Computed values

PBE run on triclinic copper tungstate (CuWO4) [P-1, no. 2], +1% strain along [010], no Poisson relaxation finished: largest single-site spin moment (m_max) = 0.610 Bohr magnetons, E(ε) − E(0) = 0.659 meV atom⁻¹, axial stress under uniaxial loading (tensile positive) = 2.236 GPa; vs expt.: unstrained CuWO4 (P-1): ordered moment = 0.67 μB (for Cu)